At the Boltzmann equation in the hybrid HSE06 level, rhombohedral Ca₃SiO₅ shows a share of the lattice thermal conductivity that is tunnelling between modes at 300 K by the Boltzmann equation in HSE06 of 21.23 %, a ratio of the best direction's lattice thermal conductivity to the worst's at 300 K by the Boltzmann equation in HSE06 of 1.11, a lattice thermal conductivity in its worst direction at 300 K by the Boltzmann equation in HSE06 of 2.49 W/(m K), a mean width of the phonons, as a share of their frequency, at 300 K by the Boltzmann equation in HSE06 of 2.79 % and a mean lattice thermal conductivity in HSE06 at 300 K of 2.7 W/(m K).
According to DFT-r2SCAN, cesium telluride (Cs₂Te₃) (Cmc2₁) has a change of the mean refractive index with pressure of 288.29 10⁻³ per GPa, a largest stress-optic coefficient of 308.81 per TPa, a largest acousto-optic figure of merit for longitudinal sound of 2908.91 10⁻¹⁵ s³/kg and a largest Brillouin figure n⁷p²/ρv of 22431.9 10⁻⁹ m² s/kg.
According to r2SCAN+U, lead vanadium oxide (PbVO₃) (Imma) has a volume of 14.8 Å³/atom. When PbVO3 (P4mm) is measured, the volume is 13.45 Å³/atom (90 K, diffraction).
According to r2SCAN+rVV10, As2S3 (P-3m1) has a formation energy of -0.07 eV/atom. Experimentally, As2S3 (orpiment, P21/c) has a formation enthalpy of -96.2 kJ/mol, or -0.199 eV/atom (298.15 K).